[MACE-MPA-0 (machine-learned potential)] ScCoTe in P-43m, neutral Co vacancy, 24-atom cell, from the pure elements: E_f = 0.39 eV
[DFT (PBE)] PtPdSbI(11-20) surface in P3m1, t_film = 4.2 Å: DOS within ~0.2 eV of EF = 0.644 states/eV per atom
[DFT (PBE)] Al2GaAs3(100) surface in I-4m2, t_film = 10.0 Å (remark: doubtful: it includes the strain energy of another functional's geometry): γ_surf = 0.67 J/m^2
[MACE-MPA-0 (machine-learned potential)] Ti3O5 in Cmcm: E_f = -3.11 eV atom⁻¹ [measured: Ti3O5 (α): formation enthalpy -2459.1 kJ/mol (single crystal, 298.15 K)]
[r2SCAN+D3(BJ)-ATM] MoWS3Se in P3m1, Bi_{Mo} center, doped with 25% bismuth (remark: doubtful): calculated maximum bandgap in the neighbourhood of the Fermi energy = 0.329 eV
[DFT (r2SCAN)] AlInN2 in R3m, Sn_{In} center, 1 of 7 replaced: lattice parameter a = 3.304 Å, cell parameter along the c axis = 16.48 Å, average of the 4 shortest interatomic distances from the doping site = 2.073 Å, relative change in mean atomic volume = 0.526 %
[DFT (PBE)] TiAl2BaO6 in R-3: E_f = -3.00 eV atom⁻¹
[PBE+D4] In2Cd2O5 in P-3m1, two-dimensional structure, thickness 1 layer: VBM depth below vacuum = 7.92 eV
[DFT (PBEsol)] La2Si2O7 in P21/m, Cl_{O} center (site 4 of 5), 1 of 28 replaced: substitution energy E_sub = 5.53 eV
[DFT (PBE)] Ag2Na in Fd-3m, neutral V_{Ag} center, 24-atom host supercell: DOS within ~0.4 eV of EF = 0.286 states/eV per atom
[DFT (PBE)] Bi2O2Se in I4/mmm, (101) surface, 7.5 Å film: calculated band gap = 1.70 eV
[DFT (PBE)] gray antimony (Sb): DOS within ~0.4 eV of EF = 0.211 states/eV per atom
[PET-OMat-S (machine-learned potential)] AlGaSb2 in Cm: lowest Γ-point phonon frequency excluding acoustic modes (imaginary reported as negative) = 46.77 cm^-1
[PBE+D3(BJ)] In4Se3S in P3m1, As substituting for S, 1 in 4 (remark: doubtful: the moment doesn't fit the electron count, so bands are partly filled on this k-mesh): net spin magnetic moment per cell = 0.556 μ_B, maximum atom-resolved spin moment = 0.065 μ_B
[DFT (r2SCAN)] BAs in P63/mmc, two-dimensional structure, 2-layer-thick film: electron affinity (EA) = 4.73 eV
[DFT (LDA)] CdCl2 in R-3m, two-dimensional structure, 3-layer-thick film: calculated lowest direct bandgap = 3.346 eV [measured: bulk CdCl2 (R-3m): band gap 6.4 eV (single crystal, near-normal-incidence reflectance)]